DFT results

LuAlC in Cmcm
functional: r2SCAN
resistivity ρ at 300 K: 18.8 uOhm cm

CsSbP2S6 in P21
functional: r2SCAN
calculated E_g^dir: 2.57 eV

Rb5W2ReO12 in P21/m
functional: r2SCAN
D_calc: 4.31 g/cc
cohesive energy: 5.31 eV/atom

Sc2Zr2C3 in Cmmm
functional: r²SCAN+rVV10
net magnetization: 0.00 Bohr magnetons per atom

RbSnIBr2 in P4/mbm
functional: r²SCAN+rVV10
net magnetization: 0.00 Bohr magnetons per atom

HgGa3 in R-3m
functional: PBEsol
D_calc: 8.86 g/cc
N(E_F): 0.35 per eV per atom

Pt2TeBr2 in I-4m2, temperature: 300, carriers: electrons, doping: 19
functional: phonons at Γ and the response to a field (r²SCAN+D4)
total (electronic + ionic) dielectric constant passed to AMSET: 10.4
effective POP energy: 11 meV

SiOTe in Cmc21
functional: r²SCAN+rVV10
ε(0): 7.1

LiNiH2 in R-3m
functional: r2SCAN
remark: the magnetic order is undecided
net magnetization: 0.03 Bohr magnetons per atom

ZnAlPS in R3m
functional: DD-r²SCANH with spin-orbit coupling
E_g^dir − E_g (DD-r2SCANH): 0.02 eV

SrMgPd in P4/nmm
functional: r2SCAN
D_calc: 4.71 g/cc
energy relative to competing phases: 8 meV per atom
cohesive energy: 3.06 eV/atom
N(E_F): 0.37 per eV per atom

CaCo2B2 in I4/mmm, pH: 7
functional: a Pourbaix diagram (r²SCAN, with tabulated energies of ions and oxides)
aqueous decomposition free energy ΔG_pbx at 1.23 V and pH 7: 4.99 eV/atom
fraction of non-O, non-H atoms dissolved or released as gas at pH 7 and 1.23 V: 60 %
V(O-containing solid products)/V(parent) at pH 7, E = 1.23 V: 1.0